Calculated properties

* In3GaTeSe3 [Cm, monoclinic], two-dimensional crystal, 2 layers: HSE06@PBE (remark: doubtful) electron affinity 4.4 eV
* ordered Na0.6K0.4F [R-3m, rhombohedral], neutral F vacancy defect (site 2 of 3), 30-atom cell, from the pure elements: DFT-PBE (remark: doubtful: it includes the strain energy of another functional's geometry) defect formation energy 6.6 eV
* HfZrSe2Te2 [Pm, monoclinic]: PBE+D3(BJ) energy of formation -1.1 eV per atom
* γ-Ge3N4 [Fd-3m, cubic]: DFT-PBEsol energy of formation -0.1 eV per atom [experimental value: Ge3N4 (phase not stated): formation enthalpy -65.3 kJ/mol, or -0.0967 eV/atom (298 K)]
* YScGaN3 [P3m1, trigonal], Ge dopant on a N site (next to 3 Ga and 3 Sc), 1 in 12: mBJ (remark: doubtful) net spin moment of the cell 1 μB
* ZrSi2 [Fddd, orthorhombic]: DFT-PBEsol volume 16 Å³ per atom [experimental value: ZrSi2 (Cmcm): volume 16.79 Å³/atom (diffraction)]
* BaZrS3 [P3m1, trigonal], (11-20) surface, 8.9 Å film: DFT-PBEsol electron affinity 2.8 eV
* 6H-SiC [P63mc], As substituting for C (site 1 of 3), 1 in 24: DFT-r2SCAN (remark: doubtful: it includes the strain energy of another functional's geometry) substitution energy 4.4 eV
* CuAu-ordered In0.5Al0.5As, neutral As vacancy defect, 32-atom cell: HSE03 calculated widest gap near the Fermi level 1.168 eV, net spin moment of the cell 1 μB, largest spin moment on one atom 0.029 μB
* D022 VPt3 [I4/mmm, tetragonal], (100) surface, 3.8 Å film: DFT-PBEsol work function 5.4 eV
* ordered Sn0.5Ge0.5 [R-3m, rhombohedral]: DFT-PBE volume 30 Å³ per atom
* cubic K2PtBr6, Se dopant on a Br site, 1 in 24: DFT (LDA) mean distance from the doped site to its nearest neighbour 2.433 Å, change in volume per atom -0.553 %